{"formula": "barium indium phosphide (BaIn2P2)", "sg": "P6_3/mmc", "xc": "r²SCAN", "cell volume per atom [A^3/atom]": 28.1, "experiment": "BaIn2P2 (P21/m): volume = 26.92 Å³/atom (90 K, diffraction)"}
{"formula": "sodium lithium silver telluride (Na2LiAgTe2)", "sg": "Ibam", "xc": "r2SCAN+rVV10", "cell volume per atom [A^3/atom]": 28.8}
{"formula": "barium thiocyanate", "sg": "C2/c", "xc": "DD-r2SCANH with spin-orbit coupling", "bandgap difference (lowest direct − fundamental, DD-r2SCANH) [eV]": 0.02}
{"formula": "cubic sodium tungstate", "xc": "PBE0", "ΔHf [eV per atom]": -2.17, "experiment": "formation enthalpy = -2.293 eV/atom (298 K)"}
{"formula": "Rb2PtCl6", "sg": "Fm-3m", "xc": "G0W0 from r2SCAN (with r2SCAN's spin-orbit coupling added)", "calculated min. direct gap (G0W0, incl. SOC) [eV]": 4.14, "calculated Eg,dir − Eg (G0W0+SOC) [eV]": 0.00}
{"formula": "strontium lead selenide (Sr2PbSe3)", "sg": "Immm", "xc": "HSE06", "calculated band gap [eV]": 2.56}
{"formula": "rubidium zirconium palladium arsenide (Rb2ZrPdAs2)", "sg": "P-4m2", "xc": "r2SCAN+rVV10", "magnetization M [μB per atom]": 0.00}
{"formula": "Ba-Sr-In compound Ba2SrIn3", "sg": "P-3m1", "xc": "r²SCAN", "density ρ [g/cc]": 5.28, "cohesive energy Ec [eV per atom]": 2.69}